{"formula": "tetragonal Ta2PtSiGe", "sg": "I4/m", "xc": "N12", "heat of formation [eV atom⁻¹]": -0.51}
{"formula": "tetragonal ScRuNiGe2", "sg": "I-4m2", "xc": "PBEsol", "density [g/cm³]": 7.481, "mean distance to the closest neighbouring atom [angstrom]": 2.496, "cell length a [angstrom]": 3.894, "c-axis length [angstrom]": 10.24, "Ru-site bond length averaged over the 4 nearest neighbours [angstrom]": 2.367}
{"formula": "C28H20N2O2S2", "sg": "P21/c", "case": "at 1.5 GPa", "xc": "rVV10", "computed E_g (direct) [eV]": 1.217}
{"formula": "AuCu2Ag", "sg": "P4/mmm", "xc": "HSE12s", "remark": "without LO-TO splitting", "highest Γ-point phonon frequency [cm-1]": 186}
{"formula": "orthorhombic HfZrO2Se2", "sg": "Pmm2", "case": "pressurized to 5 GPa", "xc": "PBEsol", "d_max from Se to its first coordination shell [angstrom]": 2.731, "ΔV/V [%]": -4.454}
{"formula": "rhombohedral Sb2S2Se", "sg": "R-3m", "xc": "HSE06+D3(BJ)", "computed band gap E_g [eV]": 0.70, "expt.": "Sb2S2Se (alloy, Pnma): band gap = 1.42 eV (film, optical transmission)"}
{"formula": "rhombohedral Li2CaPbCl6", "sg": "R3", "case": "+3% strain applied along the [0001] axis", "xc": "PBE0", "computed E_g (direct) [eV]": 6.087}
{"formula": "rhombohedral Ag2HfSeO6", "sg": "R3", "xc": "PBEsol", "heat of formation [eV atom⁻¹]": -1.30}
{"formula": "rhombohedral La2AlGaO6", "sg": "R-3", "xc": "HSE06", "computed band gap E_g [eV]": 5.94}
{"formula": "tetragonal PdCu8", "sg": "I4/mmm", "case": "+2.4% strain applied along the [001] axis", "xc": "GFN1-xTB (tight binding)", "average volume per atom [A^3/atom]": 14.0}
{"formula": "trigonal LaNiO6Br", "sg": "P312", "case": "parallel spin alignment", "xc": "LDA", "remark": "doubtful: this method may have relaxed the cell to another structure than the given one", "largest single-site spin moment (m_max) [μB]": 0.000}
{"formula": "tetragonal LaPt2Ga2", "sg": "P4/nmm", "xc": "HSEsol", "computed band gap E_g [eV]": 0.00}